Simulation summary

| formula | space group | system | theory | calculated smallest direct gap [eV] | lab value |
|---|---|---|---|---|---|
| rock-salt ClNa | Fm-3m | at 1 GPa | HSE06@PBE | 6.658 | ClNa (Fm-3m) at ambient pressure: band gap 8.5 eV |